First-principles data

Crystal, Symmetry, System, Functional, Remark, Result, experiment
BaMoO8Tl2W, #160, -, DFT (r2SCAN), -, formation energy from the elements -2.23 eV atom⁻¹, -
AgCuF6, #148, -, vdW-DF3-opt2, -, formation energy from the elements -1.24 eV atom⁻¹, -
phosphorus(III) fluoride, #40, -, DFT (r2SCAN), -, calculated minimum direct energy gap 6.427 eV, -
B2VW, #38, -, TM, -, average volume per atom 9.7 Å^3/atom, -
HgIn4Sb4Se, #160, -, SOGGA, -, average volume per atom 33.2 Å^3/atom, -
MgNi8, #139, -, EAM (force field), -, lowest zone-center optical phonon frequency (negative if imaginary) 96.55 cm^-1, -
MgSc2Rh, P4/mmm, -, vdW-DF3-opt2, -, average volume per atom 19.7 Å^3/atom, -
dipalladium silicide, #225, -, vdW-DF3-opt1, -, average volume per atom 15.3 Å^3/atom, Pd2Si (P-62m): volume 13.94 Å³/atom (diffraction)
copper aluminum selenide, #84, -, DFT (PBEsol), -, formation energy from the elements -0.48 eV atom⁻¹, -
O5SnW, #5, -, DFT (LDA), -, electron effective mass m* 1.21 m₀, -
Fe2O5SrY, #123, -, DFT (PBEsol), -, bulk modulus K 133 GPa, -
Cd2Mg4S3Se3, #1, -, PET-OMAD-S (machine-learned potential), -, formation energy from the elements -1.08 eV atom⁻¹, -
CdHg2Se2Te3Zn2, #1, "54% unlike-species pairs, Cm ordering", PET-OMAD-S (machine-learned potential), -, average volume per atom 29.4 Å^3/atom, -
AlCuPt, #74, -, DFT (PBEsol), -, "near-Fermi-level density of states (DOS, window half-width ≈ 0.2 eV) 0.374 states/eV per atom", -
SmAu2Ge2, I4/mmm, -, PBEsol+SOC, -, "near-Fermi-level density of states (DOS, window half-width ≈ 0.2 eV) 2.114 states/eV per atom; maximum local spin moment 5.397 μB; maximum absolute m_orb over all atomic sites 2.018 μB", -
BaMoSe3W2, #11, -, TPSS, -, "near-Fermi-level density of states (DOS, window half-width ≈ 0.4 eV) 0.411 states/eV per atom", -
GeHfO7Sr3, #107, -, MACE-MPA-0+D3(BJ) (machine-learned potential), -, bulk modulus K 141 GPa, -
Li8Cu, I4/mmm, +2% biaxial strain in the (100) plane, DFT (LDA), -, "near-Fermi-level density of states (DOS, window half-width ≈ 0.2 eV) 0.474 states/eV per atom", -
potassium lithium tungstate, #82, -, hybrid DFT (HSE06), -, ρ 3.583 g/cm^3; mean nearest-neighbour distance 1.952 Å; a 5.687 Å; unit-cell edge length c 8.422 Å; avg. NN distance at the W site (4 neighbors) 1.779 Å, -
C6H14N4O4Te2, #2, 2 GPa, r2SCAN+D3(BJ), -, average volume per atom 9.9 Å^3/atom, -
Pb2I3Br, P-3m1, -, r2SCAN-L, -, electron effective mass m* 0.60 m₀, -
Cl2HK, #140, -, DFT (LDA), doubtful, orientationally averaged effective hole mass (harmonic average) 1.271 m₀, -
chalcopyrite magnesium germanium diphosphide, -, 4.5 GPa, hybrid DFT (HSE06), -, a 5.673 Å; unit-cell edge length c 10.32 Å; ρ 3.176 g/cm^3; mean nearest-neighbour distance 2.340 Å; shortest center-to-vertex distance in the P coordination polyhedron 2.291 Å; largest P–ligand distance in the first coordination shell 2.486 Å, "MgGeP2 (sphalerite, F-43m) at ambient pressure: density 2.92 g/cm³ (298 K, X-ray)"
PbSbTi4, #187, -, optB88-vdW, -, "near-Fermi-level density of states (DOS, window half-width ≈ 0.2 eV) 1.175 states/eV per atom", -
NiSi, C2/c, -, DFT (r2SCAN), -, ρ 6.467 g/cm^3; mean nearest-neighbour distance 2.338 Å; a 4.674 Å; cell length b 10.49 Å; unit-cell edge length c 4.167 Å; angle between the a and c axes of the conventional cell 119.2 deg, "NiSi (B31 (MnP type), Pnma): density 5.86 g/cm³"
zinc gallium oxide spinel, -, -, hybrid DFT (HSE06), -, electron effective mass m* 0.27 m₀, -
MnTi4, #87, -, DFT (r2SCAN), -, ρ 5.248 g/cm^3; mean nearest-neighbour distance 2.542 Å; a 7.182 Å; unit-cell edge length c 3.023 Å; avg. NN distance at the Ti site (14 neighbors) 2.934 Å, -
GeSeTa2Te, #156, -, HSE06+D3(BJ), -, "near-Fermi-level density of states (DOS, window half-width ≈ 0.2 eV) 0.234 states/eV per atom", -
Fe3Mn2PdPt2, #25, -, DFT (r2SCAN), not the ground state; doubtful: it relaxed to a cell whose proportions differ from the given one's by over 8%; without LO-TO splitting, ω_max(Γ) 278 cm^-1, -
Y5ScNi2Zn4, C2/m, -, hybrid DFT (HSE06), -, calculated E_gap 0.00 eV, -
VSn, I4/mmm, -, DFT (r2SCAN), -, "near-Fermi-level density of states (DOS, window half-width ≈ 0.2 eV) 0.764 states/eV per atom; avg. Fermi velocity v_F 3.100 10⁵ m/s", -
Al8Ir, #139, "ε_biax = -2.25% in the (110) plane, all other strains zero", DFT (r2SCAN), -, mean nearest-neighbour distance 2.680 Å; shortest center-to-vertex distance in the Al coordination polyhedron 2.668 Å; largest Al–ligand distance in the first coordination shell 2.856 Å, -